Calculated properties

At the r2SCAN+D3(BJ) level, a neutral vacancy on the Zn sublattice in LiZnCl$_{3}$ (C2/m) (supercell size: 30 atoms) shows a total magnetization of the cell of 2 μB and a largest atomic spin magnetic moment of 0.861 μB.

At the r²SCAN level, beta-MoNi$_{4}$ shows an E$_{f}$ of 0.0 eV atom⁻¹.

According to DFT-LDA, an Ag$_{5}$Cu$_{4}$(10-10) slab (P31m) (film thickness 4.1 Å) has an E$_{vac}$ − E$_{F}$ of 4.8 eV.

According to HSE, Li substituting for Al (site 1 of 2) in D022 TiAl3 (I4/mmm) (1 in 27) has a ΔE$_{sub}$ of 1.3 eV.

According to r2SCAN+SOC, a HfIrIn(10-10) slab (P-62m) (film thickness 15.5 Å) has an electronic density of states near the Fermi level (within about 0.2 eV) of 0.419 states/eV per atom.

At the MS-B86bl level, 1T-SiTe2 (P-3m1) shows an electronic density of states near the Fermi level (within about 0.4 eV) of 0.407 states/eV per atom.

At the HSE level, ordered Mg$_{0.5}$Cd$_{0.5}$Se (Cm) shows a calculated min. direct gap of 2.420 eV.

According to GGA-PBEsol, Mo$_{3}$Pt$_{5}$ (Cmmm) has an electronic density of states near the Fermi level (within about 0.4 eV) of 1.039 states/eV per atom.

At the HISS level, a (110)-oriented film of TaPt$_{5}$ (~14 Å thick ({311} of the parent cubic lattice), outermost Pt replaced by Pd) shows a calculated E$_{gap}$ of 0.0 eV.

According to HSE, Ge substituting for P (next to 3 P and 1 Ru) in alpha-RuP4 (P21/c) (1 in 24) has a calculated largest gap near E$_{F}$ of 1.064 eV and a calculated highest occupied to lowest unoccupied eigenvalue gap of 0.000 eV. In the lab, undoped RuP4 (r, CdP4 type, P21/c) shows a band gap of 0.38 eV (powder, 300 to 500 K, thermal gap, twice the resistivity activation energy, resistivity vs temperature).

At the GGA-PBEsol level, a neutral vacancy on the Rb sublattice (site 1 of 2) in Rb$_{2}$Po$_{3}$ (Cc) (Rb-rich environment, 30 atoms per supercell) shows a formation energy E$_{f}$ of 2.4 eV.

According to GGA-PBEsol, Fe substituting for Mn in TiW2Mn (F-43m) (1 in 8) has an electronic density of states near the Fermi level (within about 0.4 eV) of 0.636 states/eV per atom.

At the r²SCAN level, the (100) surface of Hf2TaGe2 (P4/mbm) (10.3 Å film) shows an E$_{vac}$ − E$_{F}$ of 4.0 eV.

At the r2SCAN+rVV10 level, the (110) surface of CrGeO4 (I41md) (4.4 Å film) shows an ionization potential of 7.1 eV.

According to TASK, Mg$_{2}$AgGaS$_{4}$ (I-42m) has a calculated E$_{gap}$ of 3.6 eV.

According to GGA-PBEsol, K4MnCl6 (Im-3m) has a largest atomic spin magnetic moment of 4.444 μB.

At the GGA-PBEsol level, Pd replacing vanadium in orthorhombic InVO$_{4}$ (sublattice concentration 1/6) shows a ΔE$_{sub}$ of 10.9 eV.

According to HSE, Ga replacing Zn (site 5 of 7) in ordered Cd$_{0.125}$Zn$_{0.875}$Te (P3m1) (sublattice concentration 1/21) (remark: doubtful: it includes the strain energy of another functional's geometry) has a ΔE$_{sub}$ of 1.4 eV.

According to r2SCAN+D3(BJ), Bi$_{4}$CN$_{35}$ (P1) has a lattice parameter along the a axis of 7.510 Å, a b of 8.749 Å and a c-axis length of 10.00 Å.

At the GGA-PBEsol level, Mg2Pb3S4Se (R-3m) shows a CBM effective mass of 0.29 m_e.

According to r²SCAN, Zn replacing Mg in Mg$_{2}$TaPd$_{9}$ (P4/mmm) (sublattice concentration 1/8) has a ΔE$_{sub}$ of 0.6 eV.

According to rMS-RPBEl, Ta$_{4}$NbV$_{3}$C$_{8}$ (Pmm2) has an electronic density of states near the Fermi level (within about 0.4 eV) of 0.423 states/eV per atom.

At the GGA-PBEsol level, neutral interstitial Nb in NiNbGe$_{2}$ (P4/nmm) (supercell size: 32 atoms) shows a largest atomic spin magnetic moment of 0.000 μB.

At the HSE level, Ti substituting for Sn in rutile SnO2 (P42/mnm) (1 in 8) shows a lattice parameter along the a axis of 4.734 Å, a c-axis length of 3.161 Å, an average distance from the dopant site to its 6 nearest neighbors of 1.978 Å and a ΔV$_{atom}$/V$_{atom}$ of -1.761 %.

At the HISS level, a NbW$_{2}$Mo(010) slab (Immm) (film thickness 6.7 Å) shows an E$_{vac}$ − E$_{F}$ of 4.8 eV.

At the r²SCAN level, Cd replacing Al (site 4 of 5) in Ti$_{4}$CuAl$_{5}$ (P3m1) (sublattice concentration 1/20) shows a ΔE$_{sub}$ of 1.0 eV.

At the PET-OMat-S (machine-learned potential) level, a Mg$_{5}$In(10-10) slab (R32) (film thickness 4.7 Å) shows an E$_{surf}$ of 0.7 J/m^2.

At the HSE level, a Sr$_{2}$ZnPAs(100) slab (P2$_{1}$/m) (film thickness 21.1 Å) shows an E$_{surf}$ of 0.4 J/m^2.

According to r²SCAN, Sn replacing Ga (4-fold site) in Sr$_{2}$Au$_{4}$AgGa$_{3}$ (C222) (sublattice concentration 1/9) has a ΔE$_{sub}$ of -0.2 eV.

According to r²SCAN, La$_{2}$ScZn$_{3}$Ga$_{4}$ (C222) has a lattice parameter along the a axis of 6.140 Å, a b of 6.141 Å and a c-axis length of 10.97 Å.

At the r2SCAN-L level, Sr2ScRuO6 (R-3) (remark: not the ground state) shows a largest atomic spin magnetic moment of 1.952 μB. Measurements on Sr2ScRuO6 (P21/c) find an ordered moment of 1.97 μB (for Ru, 3 K, neutron powder diffraction).

At the LAK level, a CaPb$_{4}$S$_{5}$(100) slab (Immm) (film thickness 8.3 Å) shows a calculated E$_{gap}$ of 2.0 eV.